Within r²SCAN+D3(BJ), PtSSe (P3̄m1) is found to have a length of lattice vector a of 3.637 angstrom, a ρ_calc of 8.557 g/cm3, a mean NN distance of 2.440 angstrom and an average layer-to-layer distance of 5.185 angstrom. C incorporated on the B sublattice (next to 2 B) in W₃RhB₃ (Cmcm) (1/18 substitution) was studied in r2SCAN, where its length of lattice vector a equals 3.191 angstrom, its b-axis length equals 8.646 angstrom, its cell length c equals 11.06 angstrom, its ⟨d⟩ from the doped site to its 2 NNs equals 1.805 angstrom and its volume change per atom equals -0.153 %. Within r2SCAN, inverse Heusler Mn₂CoSi (remark: doubtful) is found to have a length of lattice vector a of 5.641 angstrom, a ρ_calc of 7.285 g/cm3, a mean NN distance of 2.443 angstrom and an average distance from Si to its 8 nearest neighbors of 2.443 angstrom. Within HSE06, BiInSe₃ (Pnma) is found to have a length of lattice vector a of 9.897 angstrom, a b-axis length of 4.108 angstrom, a cell length c of 14.03 angstrom, a ρ_calc of 6.530 g/cm3, a mean NN distance of 2.684 angstrom and a minimum nearest-neighbour distance of 2.669 angstrom. A (111)-oriented film of MoO₂ (~8 Å thick) was studied in PBEsol, where its length of lattice vector a equals 3.463 angstrom, its mean NN distance equals 2.095 angstrom and its thickness between the outermost atoms equals 7.048 angstrom. Within r2SCAN, substitutional Ge (14-fold site) in omega-phase Ti (1/36 substitution) is found to have a length of lattice vector a of 4.561 angstrom, a cell length c of 2.805 angstrom, a ⟨d⟩ from the doped site to its 14 NNs of 2.949 angstrom and a volume change per atom of -0.957 %. Ba substituting for Sr (site 2 of 2) in Sr8AuAs5 (I-4) (1 in 16) was studied in r2SCAN, where its length of lattice vector a equals 9.552 angstrom, its cell length c equals 9.484 angstrom, its ⟨d⟩ from the doped site to its 10 NNs equals 3.506 angstrom and its volume change per atom equals 1.158 %. Pb incorporated on the Al sublattice in ordered Ga₀.₇₅Al₀.₂₅P (I2₁2₁2₁) (1/4 substitution) was studied in r2SCAN, where its length of lattice vector a equals 5.508 angstrom, its b-axis length equals 5.508 angstrom, its cell length c equals 22.02 angstrom, its ⟨d⟩ from the doped site to its 4 NNs equals 2.651 angstrom and its volume change per atom equals 2.641 %. ordered FeTe₁.₅Se₀.₅ (Pm) was studied in r2SCAN, where its length of lattice vector a equals 5.140 angstrom, its b-axis length equals 3.817 angstrom and its cell length c equals 6.133 angstrom. Within r2SCAN, Y₃Pd₈Cu (Cm) is found to have a length of lattice vector a of 9.246 angstrom, a b-axis length of 5.338 angstrom and a cell length c of 9.274 angstrom. Within r2SCAN, W₂MoN₃ (P1) is found to have a length of lattice vector a of 4.941 angstrom, a b-axis length of 4.941 angstrom and a cell length c of 6.432 angstrom. Within r2SCAN, Sc incorporated on the Hf sublattice (site 2 of 2) in Hf₃TaRu₄ (P4/mmm) (1/12 substitution) is found to have a length of lattice vector a of 3.206 angstrom, a cell length c of 12.85 angstrom, a ⟨d⟩ from the doped site to its 8 NNs of 2.801 angstrom and a volume change per atom of -0.208 %. Within r2SCAN, Al incorporated on the Pt sublattice in Ta₅VPt₂ (P4̄m2) (1/8 substitution) is found to have a length of lattice vector a of 5.133 angstrom, a cell length c of 5.071 angstrom, a ⟨d⟩ from the doped site to its 12 NNs of 2.821 angstrom and a volume change per atom of -0.196 %. Sb incorporated on the Si sublattice in AlB2-type YSi₂ (1/24 substitution) was studied in r2SCAN, where its length of lattice vector a equals 4.119 angstrom, its cell length c equals 3.994 angstrom, its ⟨d⟩ from the doped site to its 3 NNs equals 2.643 angstrom and its volume change per atom equals 2.582 %. U₂Ni₂Sn (P4/mbm) was studied in PBEsol, where its length of lattice vector a equals 6.665 angstrom and its cell length c equals 4.031 angstrom. As measured, U2Ni2Sn (P4/mbm) has a = 7.267, c = 3.691 Å (295 K, X-ray powder diffraction). Within r2SCAN, Cd substituting for Ag in NaY2AgSe4 (P2/m) (1 in 4) is found to have a length of lattice vector a of 7.197 angstrom, a b-axis length of 4.120 angstrom, a cell length c of 7.116 angstrom, a ⟨d⟩ from the doped site to its 6 NNs of 2.944 angstrom and a volume change per atom of 0.476 %. Within r2SCAN, Ca incorporated on the Ba sublattice in BaSn₂Ge₂ (I4/mmm) (1/5 substitution) is found to have a length of lattice vector a of 5.114 angstrom, a cell length c of 10.76 angstrom, a ⟨d⟩ from the doped site to its 16 NNs of 3.747 angstrom and a volume change per atom of -1.604 %. Br incorporated on the Fe sublattice in LiLa₂FeO₆ (R3̄) (1/4 substitution) was studied in r2SCAN (remark: not the ground state), where its length of lattice vector a equals 5.493 angstrom, its cell length c equals 13.19 angstrom, its ⟨d⟩ from the doped site to its 6 NNs equals 1.961 angstrom and its volume change per atom equals 2.494 %. Sr₂Pd₄P₃ (I4̄m2) was studied in r2SCAN, where its length of lattice vector a equals 4.217 angstrom, its cell length c equals 19.27 angstrom, its ρ_calc equals 6.725 g/cm3, its mean NN distance equals 2.576 angstrom and its minimum nearest-neighbour distance equals 2.347 angstrom. Mg₂CuInSe₄ (Cm) was studied in r2SCAN, where its length of lattice vector a equals 15.31 angstrom, its b-axis length equals 4.177 angstrom and its cell length c equals 7.217 angstrom. Within r²SCAN+D3(BJ), Ga incorporated on the Hf sublattice in 1T-HfSe₂ (P3̄m1) (25% Ga doping) is found to have a length of lattice vector a of 3.724 angstrom, a cell length c of 6.061 angstrom, a ⟨d⟩ from the doped site to its 6 NNs of 2.618 angstrom and a volume change per atom of -3.141 %. Hf incorporated on the In sublattice (site 1 of 2) in In₂GaAl₃P₆ (P3m1) (1/6 substitution) was studied in r2SCAN, where its length of lattice vector a equals 3.955 angstrom, its cell length c equals 19.61 angstrom, its ⟨d⟩ from the doped site to its 4 NNs equals 2.479 angstrom and its volume change per atom equals 0.237 %. Within r2SCAN, SrHfCu₄Al₂ (P6̄m2) is found to have a length of lattice vector a of 4.262 angstrom and a cell length c of 8.994 angstrom. Al incorporated on the Hg sublattice in ordered Hg₀.₈Zn₀.₂Se₀.₂Te₀.₈ (I4̄) (1/12 substitution) was studied in r2SCAN, where its length of lattice vector a equals 10.11 angstrom, its cell length c equals 6.399 angstrom, its ⟨d⟩ from the doped site to its 4 NNs equals 2.606 angstrom and its volume change per atom equals -0.173 %.